When C14 HfMn$_2$ (P6$_3$/mmc) is calculated with HSEsol, the spin magnetic moment of Hf is 0.44 μB and the spin magnetic moment of Mn is 4.01 μB.
When pyrite-type ruthenium diselenide is calculated with B3LYP, the calculated band gap is 2.0 eV. As measured, it has an optical gap of 1.0 eV (298 K).
We ran CAM-B3LYP on Sm$_4$GaSbS$_9$ (Aea2) (on the r2SCAN structure) (remark: 4f levels left out) and found that its calculated smallest valence-to-conduction band separation at the same k-point is 5.92 eV. Measurements on it find an optical gap of 2.23 eV (orthorhombic).
We ran LAK on D88 pentatitanium trisilicide and found that its E$_f$ is -0.8 eV atom⁻¹. Experiment gives it a formation enthalpy of -579.8 kJ/mol, or -0.7512 eV/atom (298 K).
When zinc-blende ZnS (F-43m) is calculated with PBE+D3, the bulk elastic modulus is 76 GPa. Measurements on it find a bulk modulus of 76.37 GPa (zincblende).
We ran r2SCAN+rVV10 on diiron arsenide (P4/nmm) and found that its cohesive energy per atom is 4.35 eV atom⁻¹.
When inverse spinel NFO (Imma) is calculated with LAK, the E$_f$ is -1.8 eV atom⁻¹. In experiments on NiFe2O4 (Fd-3m), the formation enthalpy is -1081.1 kJ/mol.
When Li$_3$Al$_2$ (R-3m) is calculated with r2SCANh, the atomic volume is 16 A^3/atom.
We ran DFT-PBE on orthorhombic perovskite sodium manganese trifluoride and found that its spin magnetic moment of Mn is 4.15 μB.
We ran DFT-HSE06 on CsTa3O6(SeO3)2 (P-3m1, #164) and found that its atomic volume is 16 A^3/atom. Experiment gives it a volume of 15.47 Å³/atom (293 K, diffraction).
We ran HSE06+D3 on europium(II,III) sulfide (I-43d) and found that its spin magnetic moment of Eu is 6.36 μB.
We ran AM05 on CsLu$_7$Se$_{11}$ (Cmce) and found that its lattice parameter along the a axis is 15.898 Å, its b-axis length is 13.808 Å and its lattice parameter c is 19.483 Å. When it is measured, a = 15.849, b = 13.858, c = 19.509 Å (293 K, diffraction, on the paper's own axes).